DFT results

## ZnS (space group P6₃mc)
GLLB-SC results
calculated band-gap energy: 3.7 eV
measured: ZnS (sphalerite, F-43m): band gap 3.6 eV (at Γ)

## GaInHf₄ (space group Cmmm)
HSE06 results
N(E) within ~0.2 eV of E_F: 0.299 states/eV per atom

## hexagonal VB₂, (0001) biaxial strain, ε_∥ = -2.4%, ε_⊥ = 0
PET-OMat-S (machine-learned potential) results
wavenumber of the lowest-lying optical phonon at the Brillouin zone centre (negative if imaginary): 488.1 cm^-1

## Sn₃HfS₇Se (space group R3m)
MACE-MPA-0 (machine-learned potential) results
wavenumber of the lowest-lying optical phonon at the Brillouin zone centre (negative if imaginary): 51.46 cm^-1

## CuAg₂PS₄ (space group I4̄2m)
HSE06 results
optical absorption threshold at 10 per micron: 2.622 eV
reflectance at 589 nm: 27.69 %
refractive index n (λ = 589 nm): 3.220
extinction coefficient at 589 nm: 0.058
refractive index n (λ = 193 nm): 2.295
extinction coefficient at 193 nm: 1.351

## 1T-VTe₂ (space group P3̄m1), under uniaxial strain of -0.5% in the [0001] direction
rev-vdW-DF2+SOC results
total magnetic moment per atom: 0.3 μ_B/atom

## B2 PdTi, under 7.5 GPa pressure
r2SCAN results
average volume per atom: 15 Å3/atom
measured: PdTi (Pm-3m) at ambient pressure: volume 16.08 Å³/atom (diffraction)

## AlN (space group Fm-3m), +0.75% uniaxial strain along [001]
HSE06 results
average volume per atom: 8 Å3/atom
measured: unstrained AlN (P63mc): volume 10.43 Å³/atom (diffraction)

## Ba2PbO2S2 (space group P21/m)
GW (G₀W₀@r2SCAN) results
calculated lowest direct bandgap: 2.578 eV

## WNb₁₀ (space group C2/m)
HSE06 results
average volume per atom: 18 Å3/atom

## Cd₇S₅Se₂ (space group C2/m)
HSE06 results
calculated band-gap energy: 0.7 eV

## AuNaCl₄ (space group C2/c)
PBEsol results
electron effective mass: 1.47 m_0

## Fe3Ge (space group Pm-3m), -1% uniaxial strain along [001]
MACE-MPA-0 (machine-learned potential) results
ΔE vs. the undeformed cell: 0.306 meV per atom
uniaxial tensile stress (negative in compression): -0.766 GPa

## Co₂MnB₄ (space group Immm), ↑↓↑↓ spin order
LDA results
largest local magnetic moment (spin contribution): 1.230 Bohr magnetons
E − E(FM start): 12.61 meV per Mn atom

## ZnAg₂La₄Mg (space group R3̄m), under uniaxial strain of -0.5% in the [0001] direction
r2SCAN results
lattice constant a: 5.446 Å
c-axis lattice parameter: 26.40 Å
D_calc: 6.325 g cm⁻³
nearest-neighbor distance averaged over all atoms: 3.201 Å
minimum distance from Mg to its nearest neighbors: 3.404 Å
longest Mg bond length in the first coordination shell: 3.674 Å

## Zn₃Hg₂Te₅ (space group I4̄m2), (001) biaxial strain, ε_∥ = +3%, ε_⊥ = 0
rev-vdW-DF2 results
calculated band-gap energy: 0.0 eV

## CuV₂ (space group P3̄m1)
HSE06 results
calculated band-gap energy: 0.0 eV

## Pd₃Rh₃ScY₅ (space group Imm2)
HISS results
N(E) within ~0.4 eV of E_F: 0.435 states/eV per atom

## Ni₃Co₃Ge₂Si₄ (space group Pm)
PBEsol results
average volume per atom: 12 Å3/atom

## InAlMgSiO₆ (space group R3)
HSE12s results
electron effective mass: 0.38 m_0

## Ti₂TaO₆ (space group P3̄1m), P3̄1m ordered phase, 33% dissimilar pairs
MACE-MPA-0 (machine-learned potential) results
B_0: 128 GPa

## AuPd₂Fe (space group R3̄m)
EAM (force field) results
arithmetic mean of the Voigt and Reuss shear moduli: 44.79 GPa
E_Hill: 123.7 GPa
C11: 252.4 GPa
C12: 144.7 GPa
C13: 128.0 GPa
C33: 255.4 GPa

## RuTa₅ (space group C2/m), (001) plane strained biaxially by -1%
BEEF-vdW results
N(E) within ~0.2 eV of E_F: 0.722 states/eV per atom

## RuCr₃V₂Mn₂ (space group Pmmm)
rMS-RPBEl results
remark: doubtful
total magnetic moment per atom: 0.3 μ_B/atom

## CrNb₆ (space group C2/m), (010) plane strained biaxially by +2%
PET-MAD-S 1.6 (machine-learned potential) results
average volume per atom: 18 Å3/atom

## TlKO (space group C2/m), under uniaxial strain of -1.2% in the [010] direction
mBJ results
hole eff. mass (directional harmonic avg.): 1.540 m_0

## TaNb3W2Mo6 (space group Immm)
SevenNet-0 (machine-learned potential) results
arithmetic mean of the Voigt and Reuss shear moduli: 41.49 GPa
E_Hill: 117.8 GPa
Poisson's ratio from the Hill-averaged bulk and shear moduli: 0.420
polycrystalline longitudinal sound velocity: 5.084 km s⁻¹
S-wave velocity of the polycrystalline material: 1.888 km s⁻¹
θ_D from the mean sound velocity: 249.7 K

## CoLaGe₃ (space group I4mm), (001) plane strained biaxially by +2%
PET-OMat-S (machine-learned potential) results
ΔE vs. the undeformed cell: 8.410 meV per atom
average in-plane normal stress (+ tensile, − compressive): 3.387 GPa

## Zr₅S₄ (space group I4/m)
WC results
N(E) within ~0.2 eV of E_F: 0.732 states/eV per atom

## ScF₃ (space group P6₃/mmc)
HSE06 results
electron effective mass: 3.42 m_0

## InSc₃N₄ (space group Pm3̄m), (001) biaxial strain, ε_∥ = +2%, ε_⊥ = 0
PBE0 results
calculated lowest direct bandgap: 2.506 eV

## MoPt₂S₆ (space group C2/m)
rVV10 results
calculated band-gap energy: 0.0 eV